Crystal & Symmetry & System & Theory & Remark & Result & measured \\
\hline
Mn$_{3}$FeSi$_{4}$ & R3, #146 & - & DFT-PBEsol & - & lattice parameter a 6.306 Å; lattice parameter c 7.691 Å; mass density 6.264 g/cc; mean distance to the closest neighbouring atom 2.257 Å; smallest first-neighbour distance of silicon 2.244 Å; longest Si–X distance (X = first-shell neighbor) 2.773 Å & - \\
Sn$_{6}$CO & P312, #149 & - & DFT-PBEsol & - & average volume per atom 21.3 Å³/atom & - \\
InCu2 & P6/mmm & - & DFT-PBEsol & - & density of states within about 0.2 eV of the Fermi energy 0.223 states/eV per atom; average v$_{F}$ 11.10 10⁵ m/s; ħω_p (directional average) 7.478 eV; Drude plasma frequency for light polarized in the basal plane 7.606 eV; intraband plasma frequency ω$_{p}$ (E ∥ c) 7.214 eV; orientation-averaged ρλ product 10.62 10⁻¹⁶ Ω m² & - \\
BaSrCa2Ti4O12 & I4/mmm & +3% biaxial strain in the (001) plane & CHGNet 0.3.0 (machine-learned potential) & - & average volume per atom 12.7 Å³/atom & - \\
MnPO4 & Cmcm & +1% biaxial strain in the (001) plane & DFT-PBEsol & doubtful: it includes the strain energy of another functional's geometry & strain energy per atom 2.430 meV atom⁻¹ & - \\
VSnS4 & P-3m1 & -0.5% uniaxial strain along [1-100] & PBE+D3(BJ) & - & total magnetic moment per atom 0.17 μ_B/atom & - \\
NiSnO$_{2}$Cl$_{2}$ & - & nanosheet, +0.75% uniaxial strain along a shortest lattice vector & revPBE & doubtful & workfunction 4.95 eV & - \\
LaYAl$_{2}$O$_{6}$ & P-3m1, #164 & - & MACE-MPA-0+D3(BJ) (machine-learned potential) & without LO-TO splitting & highest Γ-point phonon frequency 851 cm^-1 & - \\
PtAu & R-3m, #166 & -0.8% biaxial strain in the (0001) plane & PET-OMAD-S (machine-learned potential) & - & average volume per atom 15.8 Å³/atom & - \\
LaBiAl$_{2}$O$_{6}$ & Imm2, #44 & - & DFT-PBEsol & - & average volume per atom 10.9 Å³/atom & - \\
Cu3PdN & Pm-3m & - & DFT-r2SCAN & - & density of states within about 0.2 eV of the Fermi energy 0.090 states/eV per atom & - \\
Hf2Sn2SeS7 & P1 & +1% biaxial strain in the (001) plane & DFT-PBEsol & - & lattice parameter a 5.991 Å; b-axis lattice constant 6.431 Å; lattice parameter c 6.375 Å; mass density 6.075 g/cc; mean distance to the closest neighbouring atom 2.552 Å; smallest first-neighbour distance of sulfur 2.507 Å & - \\
lithium niobite & P6$_{3}$/mmc, #194 & +2% biaxial strain in the (0001) plane & DFT-PBEsol & - & lowest ω$_{opt}$(Γ) (< 0 if imaginary) 66.56 cm^-1 & - \\
PtCuAl$_{3}$ & P3m1, #156 & +1% biaxial strain in the (0001) plane & EAM (force field) & - & average volume per atom 16.0 Å³/atom & - \\
GaSc$_{2}$AlN$_{4}$ & P2/m, #10 & - & DFT-PBE & - & formation enthalpy -1.20 eV atom⁻¹ & - \\
Ba$_{2}$HgZnO$_{4}$ & P4/mmm, #123 & - & DFT-PBE & without LO-TO splitting & highest Γ-point phonon frequency 586 cm^-1 & - \\
CdZnHf$_{2}$O$_{6}$ & R3, #146 & - & WC & doubtful & m$_{h}$* (harmonic average over directions) 1.402 m_0 & - \\
VP$_{2}$O$_{7}$ & P2$_{1}$, #4 & - & DFT-PBE & - & lattice parameter a 4.858 Å; b-axis lattice constant 8.112 Å; lattice parameter c 6.883 Å; mass density 2.847 g/cc; mean distance to the closest neighbouring atom 1.573 Å; conventional-cell β 104.7 deg & a = 4.772, b = 7.871, c = 6.862 Å (powder, diffraction, on the paper's own axes) \\
YSc$_{2}$AlN$_{4}$ & R3m, #160 & - & DFT-r2SCAN & - & lowest ω$_{opt}$(Γ) (< 0 if imaginary) 122.4 cm^-1; average high-frequency dielectric constant 8.570; n$_{avg}$ (long-wavelength limit, mean over directions) 2.927 & - \\
Sr$_{2}$NbTiO$_{6}$ & P4/mmm, #123 & +1.6% uniaxial strain along [001] & DFT-PBE & - & density of states within about 0.2 eV of the Fermi energy 0.205 states/eV per atom; strain energy per atom 2.620 meV atom⁻¹; uniaxial normal stress (compression negative) 4.207 GPa & - \\
Al1 Ge2 S5 Sb1 & P3m1, trigonal & - & rev-vdW-DF2 & - & m$_{h}$* (harmonic average over directions) 1.019 m_0 & - \\
PtPdGeSi & Pmc2$_{1}$, #26 & - & MACE-MPA-0 (machine-learned potential) & - & lowest ω$_{opt}$(Γ) (< 0 if imaginary) 51.65 cm^-1 & - \\
Sn$_{3}$C$_{2}$Ge & P3m1, #156 & - & PET-OMAD-S (machine-learned potential) & - & bulk modulus K 89 GPa & - \\
TaNbAsP & Imm2, #44 & +1.5% biaxial strain in the (001) plane & DFT-r2SCAN & - & longest Nb–X distance (X = first-shell neighbor) 2.625 Å; perpendicular strain ε$_{⊥}$ along the (001) normal -1.326 % & - \\
CrPSe4 & - & sheet, +6% biaxial strain in its plane & DFT-PBEsol & - & maximum local spin moment 2.878 Bohr magnetons; strain energy per atom 45.68 meV atom⁻¹; mean in-plane 2D stress (positive = tensile) 2.962 N/m & - \\
Hf$_{3}$W$_{3}$Ga$_{2}$ & R32, #155 & +1% biaxial strain in the (0001) plane & PET-OMat-S (machine-learned potential) & - & average volume per atom 17.8 Å³/atom & - \\
ScInO$_{3}$ & R3c, #161 & +2% biaxial strain in the (0001) plane & PET-OMAD-S (machine-learned potential) & - & average volume per atom 12.4 Å³/atom & - \\
zinc-blende cadmium monoxide & - & -0.75% biaxial strain in the (001) plane & DFT-PBEsol & - & mass density 6.544 g/cc; mean distance to the closest neighbouring atom 2.196 Å; smallest first-neighbour distance of oxygen 2.196 Å; longest O–X distance (X = first-shell neighbor) 2.196 Å; perpendicular strain ε$_{⊥}$ along the (001) normal 1.321 % & unstrained CdO (halite, Fm-3m): density 8.27 g/cm³ (calculated from molar volume) \\
magnesium monoxide & P4$_{2}$/mnm, #136 & - & DFT-r2SCAN & - & conduction-band effective mass 0.38 m_0 & - \\
CoC$_{2}$N$_{2}$S$_{2}$ & - & nanosheet, +1.5% uniaxial strain in its plane, at right angles to a shortest lattice vector & DFT-PBEsol & - & maximum local spin moment 0.803 Bohr magnetons & - \\
YSc$_{2}$InN$_{4}$ & I-4m2, #119 & - & DFT-PBEsol & doubtful & average high-frequency dielectric constant 10.67; n$_{avg}$ (long-wavelength limit, mean over directions) 3.267 & - \\
Si$_{5}$C & I-4m2, #119 & -2% uniaxial strain along [001] & Tersoff (force field) & doubtful: it relaxed to a cell whose proportions differ from the given one's by over 8% & strain energy per atom 2.344 meV atom⁻¹; uniaxial normal stress (compression negative) -2.292 GPa & - \\